Computed values

## Ge2Si3 (space group Imm2), +0.5% uniaxial strain along [001]
DFT (PBEsol) results
hole mass (harmonic mean over directions): 0.166 m_e
energy relative to the unstrained cell: 0.168 meV/atom
uniaxial stress, positive in tension: 0.555 GPa

## L11 PtCo (space group R-3m)
DFT (PBEsol) results
remark: not the ground state
volume: 13.0 Å³/atom
observed: PtCo (P4/mmm): volume 13.34 Å³/atom (diffraction)

## rhombohedral ZrGe5N8 (space group R-3m, #166)
DFT (PBEsol) results
volume: 10.7 Å³/atom

## AgYO2 (space group P63/mmc), -1.5% biaxial strain in the (11-20) plane, other dimensions held
DFT (PBEsol) results
lowest optical phonon at the zone centre (negative if imaginary): 16.54 cm⁻¹
mean electronic relative permittivity: 5.200
long-wavelength refractive index (mean over directions): 2.280

## L12 HfAl3 (space group Pm-3m)
r2SCAN meta-GGA results
Poisson's ratio (Hill average): 0.238
longitudinal speed of sound in a polycrystal: 5.744 km/s
transverse speed of sound in a polycrystal: 3.367 km/s
elastic Debye temperature: 434.6 K

## trigonal ordered In0.5Sc0.5N (space group P3m1, #156), lattice parameters set to InAlN2 values
DFT (PBEsol) results
remark: without LO-TO splitting
highest zone-center phonon frequency: 685 cm-1

## monoclinic tin cadmium oxide SnCdO2 (space group Cm, #8)
SevenNet-0 (machine-learned potential) results
remark: doubtful: it includes the strain energy of another functional's geometry
formation energy: -1.07 eV/atom

## trigonal intermetallic Cu3Al (space group P-3m1, #164)
EAM (force field) results
volume: 13.0 Å³/atom